Simulation summary

When titanium cobalt silicide (TiCo6Si6) (No. 191) is calculated with GGA-PBE, the volume is 11.7 Å³/atom.

When zirconium molybdate (No. 164) is calculated with PBE+D3(BJ), the volume is 16.0 Å³/atom. When ZrMo2O8 (C2/c) is measured, the volume is 13.00 Å³/atom (diffraction).

We ran GGA-PBEsol on β-molybdenum monoboride and found that its volume is 10.2 Å³/atom. In the lab, MoB (I41/amd) shows a volume of 10.23 Å³/atom (diffraction).

When iron bismuth selenide (FeBi2Se4) (No. 166) is calculated with rev-vdW-DF2, the volume is 25.6 Å³/atom.

When Au3 Pd2 Sb2 Si3 (No. 10) is calculated with GGA-PBEsol, the volume is 18.2 Å³/atom.

We ran RPBE on HZO (No. 7) and found that its volume is 12.2 Å³/atom.

We ran GGA-PBEsol on cadmium zinc oxide (CdZnO2) (No. 8) and found that its volume is 13.8 Å³/atom.

When RuRhO4 (P21/c) is calculated with MACE-MPA-0 (machine-learned potential), the volume is 11.0 Å³/atom.

We ran GGA-PBEsol on A15 niobium-tin and found that its volume is 18.1 Å³/atom. As measured, it has a volume of 18.64 Å³/atom (diffraction).

When cobalt magnesium zinc oxide (CoMg2Zn2O5) (No. 44) is calculated with MACE-MPA-0 (machine-learned potential), the volume is 10.0 Å³/atom.

When Lu1 O7 Si2 Y1 (No. 5) is calculated with GGA-PBE, the volume is 13.1 Å³/atom.

We ran PET-MAD-S 1.6+D3(BJ) (machine-learned potential) on Bi2 Se1 Te2 (No. 160) and found that its volume is 32.7 Å³/atom.

When Na3HF2 (C2/m) is calculated with SevenNet-l3i5 (machine-learned potential), the volume is 13.1 Å³/atom.

We ran GGA-PBEsol on strontium calcium ruthenium oxide (SrCaRu2O6) (No. 121) and found that its volume is 11.5 Å³/atom.

We ran GGA-PBEsol on orthorhombic palladium monogermanide and found that its volume is 16.3 Å³/atom. Measurements on it find a volume of 15.75 Å³/atom (diffraction).

We ran CHGNet 0.3.0+D3(BJ) (machine-learned potential) on yttrium scandium indium nitride (YSc2InN4) (No. 119) and found that its volume is 12.4 Å³/atom.

We ran GGA-PBEsol on intermetallic MgInPt2Zn2 (No. 44) and found that its volume is 16.2 Å³/atom.

When intermetallic Na3In (No. 225) is calculated with DFT-LDA, the volume is 26.7 Å³/atom.

When zirconium titanium telluride (ZrTiTe4) (No. 10) is calculated with PBE+D3(BJ), the volume is 26.8 Å³/atom.

When HfGeO4 (P21/m) is calculated with DFT-LDA, the volume is 10.9 Å³/atom. As measured, HfGeO4 (I41/a) has a volume of 10.34 Å³/atom (diffraction).

When Th2Al5Pt (Amm2) is calculated with r²SCAN, the volume is 20.9 Å³/atom.

We ran r²SCAN on InGa2P2As (Cm) and found that its volume is 22.8 Å³/atom.

We ran MS2 on potassium hexafluoronickelate(IV) (No. 225) and found that its volume is 14.6 Å³/atom.

When Li2SeO4 (P21/c) is calculated with GGA-PBEsol, the volume is 13.0 Å³/atom. In the lab, Li2SeO4 (R-3) shows a volume of 12.41 Å³/atom (diffraction).